Calculated properties

[DFT (r2SCAN)] HfWSi (Pnma): Fermi-level density of states = 0.36 per eV per atom
[DFT (r2SCAN)] CaMgAu (P-62m) (remark: metallic, and in good metals electrons carry most of the heat): Pugh's ductility index (B/G) = 2.41, longitudinal wave speed cL = 3.69 km s⁻¹, vt = 1.91 km s⁻¹, mean sound velocity vm = 2.14 km s⁻¹, Debye temperature (ΘD) = 222 K, κph,min = 0.51 W m⁻¹ K⁻¹
[hybrid DFT (HSE06)] NaCd2InO4 (I-42m): calculated smallest direct gap = 1.98 eV, bandgap calculated with spin–orbit coupling (SOC) = 1.97 eV
[hybrid DFT (HSE06)] Li6IrO6 (R-3): calculated smallest direct gap = 2.32 eV
[DFT (r2SCAN)] Ge(SO3)2 (P21/c): electron mass 13° off the [10−1] direction = 0.54 m_0, electron mass 23° off the [101] direction = 0.70 m_0, me*[010] = 0.75 m_0
[DFT (r2SCAN)] LaGa2AlS6 (C2/c): hull distance = 93 meV atom⁻¹, cohesive energy (E_coh) = 4.37 eV atom⁻¹, ρ = 3.51 g/cc
[DFT (r2SCAN)] HfZrCuIn (P4mm): volume-normalised absorption cross-section of a small spherical particle in water over 400–700 nm = 18 μm²/μm³, volume-normalised absorption cross-section of a small spherical particle in water over 700–1350 nm = 5.1 μm²/μm³
[r2SCAN+U+rVV10] Cu2RhBr6 (C2/m): magnetic polarization J = 0.054 T, spin polarization P at the Fermi energy = -100 %
[r2SCAN+rVV10] HgZnSeS (R3m): electron mass m* in the basal (ab) plane = 0.081 m_0, me*[001] = 0.082 m_0
[DFT (r2SCAN)] Au5In2Al (Cm): avg. Bader vol. (Au) = 22.8 Å3, avg. Bader vol. (In) = 18.1 Å3, avg. Bader vol. (Al) = 7.0 Å3
[r2SCAN+U] NiGeF6 (R-3): VB1–VB2 splitting in the spin channel of the VBM = 0.02 eV
[DFT (r2SCAN)] Cu5AuGa2 (I4/mmm): Fermi-level density of states = 0.29 per eV per atom
[DFT (r2SCAN)] Li4ScSbO6 (C2): volume per atom = 9.7 Å3/atom
[r2SCAN shifted to the HSE06 gap] MgSnGeO5 (C2/c): direct optical absorption onset E_onset at 1 μm⁻¹ = 4.35 eV, calculated absorption onset energy minus bandgap = 0.38 eV, direct optical absorption onset E_onset at 10 μm⁻¹ = 5.42 eV, absorption coefficient at 589 nm from direct transitions = 0.00 per μm, theoretical maximum power conversion efficiency of a 0.5 μm thick solar cell from direct absorption = 0.0 %
[DFT (r2SCAN)] ZrRuSi (Pnma): volume per atom = 16.1 Å3/atom [experiment: ZrRuSi (P-62m): volume 15.78 Å³/atom (diffraction)]
[r2SCAN+rVV10] Ca2SbAt (R-3m): unsigned quadrupole coupling constant (QCC) of Sb = 59.0 MHz, Sb NQR frequency ν_NQR (highest line) = 17.7 MHz, principal EFG component Vzz at the At site = -4.14 ×10²¹ V/m², At quadrupolar asymmetry parameter ηQ = 0.00